DFT results

formula, space group, case, experiment, functional, calculated electronic band gap [eV]
Ag2 Al1 B1 Se4, I-4, -, -, HSE06, 2.39
ordered Al1.5Ga0.5Se3, Cm, -, -, LDA, 1.84
Li1 Lu2 Nb1 O6, R3, using the LiSc2NbO6 cell parameters, -, mTASK, 4.94
Nb4CN3, Cmm2, -, -, WC, 0.00
orthorhombic InS, Pnnm, -, "band gap 1.9 eV (single crystal, 300 K, optical measurements)", LDA, 0.65
Br2 Cl4 Rb2 Ti1, I4/mmm, -, -, SCAN0, 4.06
In1 Mg1 Zr2, Pmmm, using the Zr2ZnIn cell parameters, -, LDA, 0.00
Hf1 S3 Te3 Zr2, Cm, -, -, HSE06+D3(BJ), 0.00
SrYB2O6, R-3, -, -, BLYP, 0.00
Ba1 Cu2 Li1, R3m, -, -, HSE06, 0.00
Ga1 Pt7, Fm-3m, -, -, HSE06, 0.00
Ag1 As2 Ga3 Te2, P-4m2, using the AgAl3As2Te2 cell parameters, -, HSE06, 0.72
As2 Mg2 Sr1, P-3m1, -, -, GW (G0W0@PBEsol), 1.90
N1 Ta1 Ti1, P-3m1, -, -, HSE06, 0.00
Al2 As3 Ga1, C222, using the GaAl2P3 cell parameters, -, HSE06, 1.88
ordered GaSb0.25P0.75, P-43m, -, -, evGW@r²SCAN, 1.29